{"formula": "Mg2Si", "sg": "Fm-3m", "case": "-2.25% biaxial strain in the (001) plane, other dimensions held", "experiment": "unstrained Mg2Si (Fm-3m): band gap = 0.77 eV (extrapolated to 0 K)", "xc": "r²SCAN", "computed band gap Eg [eV]": 0.32}